DFT results

molybdenum [Fddd] by r2SCAN -> V/N 16.0 Å³/atom [experimental value: Mo (Im-3m): volume 15.58 Å³/atom (diffraction)]